Simulation summary

Compound	Symmetry	Case	Theory	Remark	Result	observed
HoVO₄	I4₁/amd	(100) slab, t_film = 7.1 Å	TASK	doubtful	computed band gap 1.6 eV	bulk HoVO4 (I41/amd): band gap = 3.79 eV (optical absorption)
CoS₂Cl₂	C2/m	-	TM	doubtful	me* 0.81 m₀	-
ordered Cd₀.₄Zn₀.₆Te	Cm	neutral interstitial hydrogen atom, 30-site supercell	DFT-PBEsol	doubtful: two programs disagree under PBEsol	max. atomic spin moment ms 0.330 μ_B	-
CaMnOS	Cmc2₁	(100) slab, t_film = 7.5 Å	DFT-PBEsol	not the ground state; doubtful: the cells may differ in a second way, such as a distortion that only some of them made, so their differences needn't come from the stated change	γ_surf 0.7 J/m^2	-
HfNb₄N₅	I4/m	(100) slab, t_film = 14.1 Å	r²SCAN+SOC	-	work function 3.1 eV	-
NaBTiO₄	I-4	substitutional cadmium impurity at the boron site, sublattice concentration 1/5	DFT-PBEsol	-	total spin moment ms of the cell 1 μ_B; max. atomic spin moment ms 0.052 μ_B	-
Sr2Au	Pnnm	(001) surface, 4.5 Å film	DFT-r2SCAN	-	mean nearest-neighbour (NN) spacing 3.015 Å; film thickness (nucleus to nucleus) 2.101 Å; shortest nearest-neighbor distance 3.015 Å	-
MoIrAl	Imma	-	DFT-r2SCAN	-	ΔHf -0.4 eV per atom	-
V₆FeIr	Pm-3	-	PBEsol+DMFT	-	long-time d-shell moment in the paramagnet (maximum over sites) 0.242 μ_B; largest equal-time local magnetic moment of any d shell 1.861 μ_B	-
TaNbVW	F-43m	-	HISS+SOC	-	density of electronic states g(E) within roughly 0.2 eV on either side of the Fermi level 1.107 states/eV per atom; average vF 5.373 10⁵ m/s	-
Na5GaGe2	P21/m	(100) surface, 11.1 Å film	DFT-r2SCAN	-	conduction band minimum below the vacuum level 2.4 eV	-
La₄Cu₄AsP₃	Imm2	-	PET-OMat-S (machine-learned potential)	-	bulk modulus 92 GPa	-
ordered TaSe₀.₂₅S₁.₇₅	Pm	-	r²SCAN+D3(BJ)	-	volume 20 Å³ per atom	-
Ba₃Au₂Ge₄	C2/m	-	DFT-PBEsol	-	density of electronic states g(E) within roughly 0.4 eV on either side of the Fermi level 0.520 states/eV per atom	-
TaMoS₄	P1	neutral vacancy on the tantalum sublattice, 36-atom supercell, referenced to the pure elements	HSE06+D3(BJ)	doubtful: it includes the strain energy of another functional's geometry	formation enthalpy 8.2 eV	-
MnNiAl2	P4/mmm	-	DFT-HSE06	-	density of electronic states g(E) within roughly 0.4 eV on either side of the Fermi level 0.293 states/eV per atom; spin polarization around the Fermi energy -6.98 %; max. atomic spin moment ms 3.384 μ_B	-
Rb3LuP2O8	P-3m1	neutral P vacancy, 42-atom cell	DFT-r2SCAN	-	total spin moment ms of the cell 1 μ_B; max. atomic spin moment ms 0.456 μ_B	-
Pb5S2I6	C2/m	sheet, 1 layer	rVV10	-	cleavage energy Ecl 0.3 J/m^2	-
In₂GaN₃	Cc	-	DFT-r2SCAN	-	a 10.28 Å; b 5.941 Å; lattice parameter c 6.469 Å	-
Rb₂Pt₃S₄	Fmmm	substitutional oxygen impurity at the sulfur site, sublattice concentration 1/16	vdW-DF2	-	computed widest band gap in the vicinity of the Fermi level 1.384 eV; computed energy gap between occupied and unoccupied states 1.384 eV	-
Ti₃Ir₂Pt	-	(101) slab, thickness ≈ 11 Å, indexed as {301} in the underlying tetragonal cell	DFT-HSE06	-	density of electronic states g(E) within roughly 0.2 eV on either side of the Fermi level 0.502 states/eV per atom	-
W2Cr2CN3	P-6m2	-	DFT-HSE06	-	density of electronic states g(E) within roughly 0.4 eV on either side of the Fermi level 0.408 states/eV per atom	-
V₂MoIr	Fm-3m	-	DFT-r2SCAN	-	a 6.058 Å	-
Ti₅Pd₃	P4/mmm	(110) slab, t_film = 6.1 Å	DFT-HSE06	-	density of electronic states g(E) within roughly 0.2 eV on either side of the Fermi level 0.631 states/eV per atom	-